Simulation summary

DFT (r2SCAN) gives CoP₂O₆ (cobalt(II) metaphosphate) in C2/c, monoclinic a volume of 12 Å³ per atom. As measured, CoP2O6 (C2/c) has a volume of 11.84 Å³/atom (diffraction). DFT (r2SCAN) predicts that Cu2In2TeS3 in C2 has a volume of 23 Å³ per atom. HSE06+D3 predicts that cinnabar-type mercury oxide has a volume of 16 Å³ per atom. Measurements on HgO (Imm2) find a volume of 16.13 Å³/atom (diffraction). HSE06+D3 predicts that CdI2-type stannic selenide has a volume of 25 Å³ per atom. Experimentally, it has a volume of 25.64 Å³/atom (diffraction). DFT (r2SCAN) gives MgB in R3̄m, rhombohedral a volume of 13 Å³ per atom. r2SCAN+rVV10 predicts that CaTh₂Bi₃ in Immm, orthorhombic has a volume of 34 Å³ per atom. DFT (r2SCAN) gives SrCu₂As₂ in C2/m, monoclinic a volume of 19 Å³ per atom. rev-vdW-DF2 predicts that PtSbTe in P2₁3, cubic has a volume of 24 Å³ per atom. r2SCANh gives BaSr3Ti4O12 in P4/mmm a volume of 12 Å³ per atom. DFT (r2SCAN) predicts that Zr2Nb2C3N in R-3m has a volume of 12 Å³ per atom. DFT (PBEsol) gives YRu₃B₂ in P6/mmm, hexagonal a volume of 13 Å³ per atom. Measurements on YRu3B2 (P6/mmm) find a volume of 13.13 Å³/atom (diffraction). hybrid DFT (HSE06) predicts that Er₄Si₃ in I4̄3d, cubic has a volume of 23 Å³ per atom. DFT (r2SCAN) gives V3AlC2 in P63/mmc a volume of 11 Å³ per atom. DFT (r2SCAN) predicts that K₂SrCdSb₂ in Pmc2₁, orthorhombic has a volume of 34 Å³ per atom. r2SCAN+rVV10 predicts that Y5CuTe4 in C2/m has a volume of 28 Å³ per atom. rev-vdW-DF2 predicts that CClF₃ (R-13) in Cmc2₁, orthorhombic has a volume of 17 Å³ per atom. DFT (r2SCAN) predicts that B2 ScCd in Pm-3m has a volume of 22 Å³ per atom. DFT (r2SCAN) predicts that SrGeO₃ (strontium metagermanate) in P1̄, triclinic has a volume of 15 Å³ per atom. In the lab, SrGeO3 (C2/c) shows a volume of 15.91 Å³/atom (293 K, diffraction). r2SCAN+rVV10 predicts that KLaSi(CN₂)₄ in P2₁2₁2, orthorhombic has a volume of 16 Å³ per atom. r2SCAN+U gives elpasolite Cs₂KCuF₆ a volume of 18 Å³ per atom. DFT (r2SCAN) predicts that ZrFe₃Si₂ in P6/mmm, hexagonal (spin-unpolarized) has a volume of 13 Å³ per atom. DFT (PBEsol) predicts that Ni₃Be₂Si in P3̄m1, trigonal has a volume of 9 Å³ per atom. r2SCANh gives Mg₂ZrO₄ in P4₁22, tetragonal a volume of 12 Å³ per atom. DFT (r2SCAN) predicts that half-Heusler TiPdSn in F4̄3m, cubic has a volume of 20 Å³ per atom. DFT (r2SCAN) predicts that TiCu3Al2 in P63/mmc has a volume of 13 Å³ per atom. DFT (r2SCAN) gives HfTe₄ in P2₁/m, monoclinic a volume of 36 Å³ per atom. DFT (r2SCAN) predicts that AlSiCN in P3m1, trigonal has a volume of 10 Å³ per atom. r2SCAN0 predicts that weberite-type Dy₃TaO₇ in C222₁, orthorhombic has a volume of 13 Å³ per atom. rev-vdW-DF2 predicts that Ga₂Se₅ in C2/m, monoclinic has a volume of 25 Å³ per atom. DFT (r2SCAN) predicts that CdInPS in R3m has a volume of 26 Å³ per atom. r2SCAN+rVV10 gives AgCd₂InSe₄ in I4̄2m, tetragonal a volume of 28 Å³ per atom. r2SCANh gives Sc2SnTe4 in C2/m a volume of 32 Å³ per atom.